First-principles data

formula, symmetry, system, functional, result, experiment
sinoite (disilicon dinitride oxide), -, "(001) biaxial strain, ε = +1%", PBEsol, lattice constant a 9.020 Å; lattice constant b 5.576 Å; lattice constant c 4.853 Å; density 2.726 g/cm³; mean distance to the nearest neighbour 1.675 Å; shortest distance from Si to its first shell of neighbours 1.639 Å, "Si2N2O (Cmc21): a = 8.843, b = 5.473, c = 4.835 Å (on the paper's own axes); unstrained Si2N2O (orthorhombic, Cmc21): density = 2.81 g/cm³ (theoretical density)"
PtNi3AuZn3, "P-4m2, No. 115", "(100) biaxial strain, ε = +0.8%", PBE, volume 13 Å³ per atom, -